First-principles data

Calculations on MgCdCo2Ni2In2 (P-4m2) with MS-PBEl yield a magnetic moment of 0.34 μB/atom.

Calculations on GdPd2Si2 (I4/mmm) (-4.5% uniaxial strain along [001]) with optPBE-vdW yield a magnetic moment of 1.40 μB/atom.

Calculations on Zn2UGe2 (I4/mmm) with HSE yield a magnetic moment of 0.47 μB/atom.

Calculations on Ag2Au5Fe (I4/mmm) with GGA-PBEsol yield a magnetic moment of 0.41 μB/atom.

Calculations on ZnCu2MgO4 (Pmm2) with TASK yield a magnetic moment of 0.16 μB/atom.

With GGA-PBEsol, we obtain for Pt3Ir3Cr2 (Fmmm) (lattice fixed to that of Cr2Co3Ir3) a magnetic moment of 0.44 μB/atom.

With GGA-PBEsol, we obtain for VMgF6 (C2/m) (C2/m ordered phase, 56% dissimilar pairs) a magnetic moment of 0.12 μB/atom.

With BEEF-vdW, we obtain for Cu2Ni5Cr (I4/mmm) a magnetic moment of 0.23 μB/atom.

Calculations on NiCo3 (R-3m) (under biaxial strain of +3% in the (0001) plane, other dimensions fixed) with AM05 yield a magnetic moment of 1.40 μB/atom.

With vdW-DF, we obtain for VNbSe4 (Pm) a magnetic moment of 0.33 μB/atom.

With LDA, we obtain for CrTe (I-4m2) (remark: not the ground state) a magnetic moment of 0.00 μB/atom. In experiments on CrTe (P63/mmc), the saturation moment per atom is 1.2 μB.

Calculations on Cr2Cu2Ba2TeS5 (Pm) with GGA-PBEsol yield a magnetic moment of 0.50 μB/atom.

With WC, we obtain for SnPdPtMn (F-43m) (pressure: 4 GPa) a magnetic moment of 1.00 μB/atom.

With HSE, we obtain for V2CuO6 (Amm2) a magnetic moment of 0.11 μB/atom.

With r²SCAN, we obtain for V3Mn4Si (R-3m) (remark: doubtful) a magnetic moment of 0.13 μB/atom.

Calculations on AgErS2 (I41md) with GGA-PBEsol yield a magnetic moment of 0.68 μB/atom.

Calculations on Pt2VTeSe5 (Cm) with optPBE-vdW (remark: doubtful: it relaxed to a cell whose proportions differ from the given one's by over 8%) yield a magnetic moment of 0.10 μB/atom.

Calculations on Co5Mo (Cmmm) with HSE (remark: doubtful: it relaxed to a cell whose proportions differ from the given one's by over 8%) yield a magnetic moment of 1.77 μB/atom.

Calculations on L10 FeNi (P4/mmm) (-2.4% uniaxial strain along [001]) with r²SCAN-L yield a magnetic moment of 1.65 μB/atom. In experiments on unstrained FeNi (alloy, Fm-3m), the saturation moment per atom is 1.64 μB (magnetic induction).

Calculations on Al4AgNiCo2 (Pmm2) with HISS yield a magnetic moment of 0.35 μB/atom.

Calculations on GaCr (Fd-3m) with WC yield a magnetic moment of 0.00 μB/atom.

Calculations on Ga2Co4Y2La (C2/m) (uniaxial [001] strain of +2.25%) with GAM yield a magnetic moment of 0.47 μB/atom.

Calculations on GaNiCo8Ta2 (P3m1) with GGA-PBEsol yield a magnetic moment of 0.33 μB/atom.

Calculations on L12 InNi3 (+3% shear deformation between [001] and [110]) with OFR2 yield a magnetic moment of 0.19 μB/atom.